{"compound": "Br12Cs4Sn3", "space_group": "R-3m", "system": "temperature: 300, doping: 20", "method": "scattering in proportion to the density of states in r²SCAN with spin-orbit coupling", "thermoelectric power for 10²⁰ electrons/cm³ at 300 K assuming a relaxation time inversely proportional to the density of states [μV/K]": -95, "thermoelectric power for 10²⁰ holes/cm³ at 300 K in the DOS scattering model [μV/K]": 177}
{"compound": "AuGdSn", "space_group": "P6_3mc", "method": "PBE", "mass per unit volume [g/cm3]": 10.72, "energy relative to competing phases [meV/atom]": 17, "cohesive energy [eV atom⁻¹]": 4.13, "DOS(E_F) [per eV per atom]": 0.20}
{"compound": "rubidium hexafluorocobaltate(III) (Rb3CoF6)", "space_group": "C2/m", "method": "r²SCAN+U", "remark": "the magnetic order is undecided", "μ_0M [T]": 0.00, "FM stabilisation energy against the most favourable competing order [meV per magnetic atom]": 0.0}
{"compound": "BaN2Ti", "space_group": "Cmce", "method": "r2SCAN", "mean atomic volume [Å3/atom]": 17.8}
{"compound": "BiBr6Cs2In", "space_group": "I4/m", "method": "r2SCAN", "mean atomic volume [Å3/atom]": 40.9}
{"compound": "molybdenum trioxide (MoO3)", "space_group": "Pm", "experimental value": "MoO3 (Pnma): volume = 12.69 Å³/atom (diffraction)", "method": "r²SCAN+U+rVV10", "mean atomic volume [Å3/atom]": 13.3}
{"compound": "C6Cl2Se2Sr3", "space_group": "P-3m1", "method": "r²SCAN+rVV10", "mean atomic volume [Å3/atom]": 20.7}
{"compound": "BiIO2Sr", "space_group": "C2/m", "method": "r²SCAN+rVV10", "formation enthalpy [eV atom⁻¹]": -2.05}